First-principles data

Task: estimate the PBEsol result for ordered ZnSe0.5Te0.5 (space group #115).
Answer: bulk modulus K 57 GPa

Task: estimate the PBEsol result for the point defect Sn_Sb in a sheet of InSbSe2Te (doped with 25% tin) (remark: doubtful: the moment doesn't fit the electron count, so bands are partly filled on this k-mesh).
Answer: net μ_spin per cell 0.531 μB and highest spin moment of any atom 0.052 μB

Task: estimate the r2SCAN result for the (100) Al4ZnNi surface (space group #97) (12.1 Å thick film).
Answer: DOS within ~0.2 eV of E_F 0.410 states/eV per atom

Task: estimate the PBEsol result for the (11-20) ordered PbSe0.8Te0.2 surface (space group #166) (4.4 Å thick film).
Answer: surface energy 0.27 J m-2

Q: What does r2SCAN+D3(BJ) give for the neutral point defect Bi_i in ordered BiBr0.5I2.5 (space group #8) (periodic cell with 24 atoms) (remark: doubtful: the moment doesn't fit the electron count, so bands are partly filled on this k-mesh)?
A: The theoretical widest DOS gap near the Fermi level E_F is 1.019 eV and the theoretical electronic gap between occupied and empty levels is 0.000 eV.

Task: estimate the HSE06 result for the (010) Nb2S5 surface (space group #59) (7.5 Å thick film) (remark: doubtful: the step to a band edge, which was taken from another method's bands, may not hold here).
Answer: theoretical direct band gap 1.320 eV

Task: estimate the rev-vdW-DF2 result for a two-dimensional structure of tetragonal FeTe (space group #129) (1L nanosheet).
Answer: formation energy per atom 0.05 eV/atom

Q: What does LDA give for the neutral point defect Se_W in ordered W0.5Mo0.5Se2 (space group #187) (24-atom cell, μ_i = μ_i(pure element))?
A: The formation energy E_f is 4.92 eV.

Task: estimate the HSE06 result for the (110) ordered Sc0.5In0.5N surface (space group #123) (9.1 Å thick film).
Answer: conduction band minimum below the vacuum level 3.30 eV

Q: What does PW91 give for the (100) PdNiLi4As4 surface (space group #12) (6.3 Å thick film)?
A: The DOS within ~0.2 eV of E_F is 0.207 states/eV per atom.

Task: estimate the PBEsol result for the neutral point defect V_Al (site 1 of 2) in Al2AgCuSe4 (space group #82) (periodic cell with 32 atoms).
Answer: theoretical widest DOS gap near the Fermi level E_F 1.044 eV and theoretical electronic gap between occupied and empty levels 0.000 eV

Task: estimate the r2SCAN+rVV10 result for the point defect Ni_Mn in CaMnAsBi (space group #119) (+3% biaxial strain in the (001) plane (indexed on the ordered cell), 1 in 10).
Answer: substitutional energy 1.06 eV

Task: estimate the SevenNet-0 (machine-learned potential) result for the (010) ordered W0.25Mo0.75 surface (space group #65) (11.1 Å thick film).
Answer: surface energy 2.71 J m-2

Task: estimate the LDA result for Bi substituting for W in 2H-WSe2 (space group P63/mmc) (1 in 8) (remark: doubtful: it includes the strain energy of another functional's geometry).
Answer: substitutional energy 5.20 eV

Task: estimate the PBE+D3(BJ) result for vanadium incorporated on the Ti sublattice in SnTiSe4 (space group #156) (1-in-4 replacement).
Answer: net μ_spin per cell 1.062 μB and highest spin moment of any atom 1.283 μB

Task: estimate the r2SCAN result for N substituting for O (site 4 of 5) in La2Si2O7 (space group P21/m) (1 in 28).
Answer: cell parameter a 5.152 Å, lattice parameter b 8.701 Å, c 7.618 Å, average distance from the dopant atom to the nearest neighboring atom 1.712 Å and relative change in volume per atom 0.931 %

Task: estimate the MS2 result for the point defect Cu_Mg in ordered Mg0.5Cd0.5S0.5Te0.5 (space group #156) (+1% biaxial strain in the (0001) plane (indexed on the ordered cell), 1 in 9).
Answer: highest spin moment of any atom 0.282 μB

Q: What does PBE give for β-CuCl?
A: The cell parameter a is 3.819 Å, the c is 6.325 Å, the mass density is 4.115 g/cm^3, the average nearest-neighbour interatomic distance is 2.332 Å and the minimum distance between any two atoms is 2.332 Å.
Experimentally, it has a = 3.91, c = 6.42 Å (wurtzite, high-temperature phase). Experimentally, CuCl (phase not stated) has a density of 4.14 g/cm³ (cubic crystals).

Task: estimate the r2SCAN result for PtSe2 (space group Pa-3).
Answer: DOS within ~0.4 eV of E_F 0.589 states/eV per atom

Q: What does MACE-MPA-0 (machine-learned potential) give for the (10-10) wurtzite InP surface (space group #186) (7.3 Å thick film)?
A: The surface energy is 0.50 J m-2.
Experiment gives InP (F-43m) a surface energy of 0.86 J/m² (single crystal, (110) face, indentation bend fracture).

Q: What does PBE give for a two-dimensional structure of BiAgCl4?
A: The ionization potential is 6.20 eV.

Q: What does PBEsol give for Au3PS3 (space group #161)?
A: The cell parameter a is 10.48 Å, the c is 8.981 Å, the mass density is 8.373 g/cm^3, the average nearest-neighbour interatomic distance is 2.235 Å and the average distance d_avg from P to the 3 nearest atoms is 2.187 Å.

Q: What does PBE give for the (11-20) YNaS2 surface (space group #166) (3.9 Å thick film)?
A: The theoretical VBM–CBM gap is 3.12 eV.
In experiments on YNaS2 (R-3m), the band gap is 4.01 eV (doped, band edge in photoluminescence excitation).

Task: estimate the PBE+D3(BJ) result for the point defect Bi_Sn (site 2 of 2) in Sn2PbO3 (space group #11) (1-in-8 replacement).
Answer: substitutional energy 1.30 eV

Task: estimate the HSE06 result for the (001) TiO2-II surface (space group #60) (9.8 Å thick film).
Answer: conduction band minimum below the vacuum level 4.00 eV
In the lab, TiO2 (phase not stated) shows an electron affinity of 3.9 eV.

Q: What does PBE give for β-TaNO (space group #14)?
A: The cell parameter a is 5.008 Å, the lattice parameter b is 5.066 Å, the c is 5.226 Å, the mass density is 10.72 g/cm^3, the average nearest-neighbour interatomic distance is 2.036 Å and the β angle of the conventional unit cell is 99.70 deg.
When it is measured, a = 4.967, b = 5.035, c = 5.183 Å (baddeleyite (monoclinic), 300 K, powder XRD, on the paper's own axes).

Q: What does PBEsol give for Ti3CN2 (space group P-3m1)?
A: The DOS within ~0.4 eV of E_F is 0.373 states/eV per atom.

Task: estimate the HSE06 result for the (001) surface of TiGe2O6 (space group C2/c) (5.2 Å film).
Answer: theoretical VBM–CBM gap 4.57 eV

Q: What does PET-OMat-S (machine-learned potential) give for the neutral point defect Pt_Hf in NiPtHf2Ge2 (space group #115) (24-atom cell, μ_i = μ_i(pure element))?
A: The formation energy E_f is 3.08 eV.

Task: estimate the PBEsol result for GaAlInYO6 (space group #146).
Answer: bulk modulus K 163 GPa

Task: estimate the PBE result for the (110) surface of PtAu (space group P4/mmm) (10.1 Å film).
Answer: work function Φ 5.55 eV

Task: estimate the LDA result for the point defect Bi_Hf (site 4 of 5) in ordered HfS1.2Se0.8 (space group #156) (1-in-15 replacement) (remark: doubtful: it includes the strain energy of another functional's geometry).
Answer: substitutional energy 4.75 eV